Calculated properties

compound	space group	system	method	cell volume per atom [A^3/atom]	lab value
AuInSeTe	P3m1	-	TPSS	31.5	-
ordered Sc0.5In0.5N	P4/mmm	-	DFT-PBE	12.3	-
CaMgNH	Imma	-	PET-OMat-S (machine-learned potential)	13.7	-
alpha-quartz silicon(IV) oxide	P3121	+2% biaxial strain in the (11-20) plane	BKS (force field)	13.2	unstrained SiO2 (P3221): volume = 12.54 Å³/atom (diffraction)
V8TlO13	P1	-	PBE+U	11.8	-
NaNiCrF6	P42nm	-	PBE+U	12.4	-
ordered Ga0.5Al0.5Sb	Cm	-	DFT-PBEsol	29.0	-
tetragonal indium(II) telluride	I4/mcm	at 2 GPa	revPBE	32.6	InTe (Fm-3m) at ambient pressure: volume = 29.22 Å³/atom (diffraction)
Y2CdP2Br2	R3m	-1.5% biaxial strain in the (0001) plane	DFT-PBE	29.5	-
HfZrO4	P-4m2	-	DFT-PBE	11.4	-
InSi2PO8	I-4m2	-	PET-MAD-S 1.6 (machine-learned potential)	9.6	-
NbVO5	Cm	-	PET-OMat-S (machine-learned potential)	13.8	-